At the rVV10 level, In2Te2BrI (space group Cm) shows a formation energy of -0.58 eV per atom.
According to HSE06, YAlF6 (space group Fm-3m) (remark: doubtful: it includes the strain energy of another functional's geometry) has a formation energy of -4.06 eV per atom.
According to r2SCAN, LaPt5Al2 (space group I4/mmm) has a formation energy of -1.05 eV per atom.
In experiments on MgAl2O4 (Fd-3m), the formation enthalpy is -2299 kJ/mol (298 K, NIST-JANAF thermochemical tables). At the GAM level, MgAl2O4 (space group Cmcm) shows a formation energy of -2.27 eV per atom.
At the r2SCAN+SOC level, Ga$_{2}$Se$_{2}$Te (space group Immm, orthorhombic) shows a formation energy of -0.33 eV per atom.
According to HSE06, stannite Cu2ZnGeS4 (space group I-42m) has a formation energy of -0.59 eV per atom.
According to r2SCAN, CCdHf$_{2}$ (space group R3m, rhombohedral) has a formation energy of -0.64 eV per atom.
At the LDA level, MgPb$_{4}$Se$_{5}$ (space group R3m, rhombohedral) (remark: doubtful: it includes the strain energy of another functional's geometry) shows a formation energy of -0.43 eV per atom.
According to r2SCAN+SOC, BaGa$_{2}$In$_{2}$ (space group I4/mmm, tetragonal) has a formation energy of -0.51 eV per atom.
Experiment gives ZnSiO3 (phase not stated) a formation enthalpy of -1262 kJ/mol, or -2.616 eV/atom. At the PBEsol level, ZnSiO$_{3}$ (zinc metasilicate) (space group Amm2, orthorhombic) shows a formation energy of -2.23 eV per atom.
At the PET-OMat-S (machine-learned potential) level, Al$_{2}$STe (space group R3m, rhombohedral) (remark: doubtful: it relaxed to a cell whose proportions differ from the given one's by over 8%) shows a formation energy of -0.28 eV per atom.
At the r2SCAN level, LiSbTe$_{2}$ (space group P4mm, tetragonal) shows a formation energy of -0.50 eV per atom.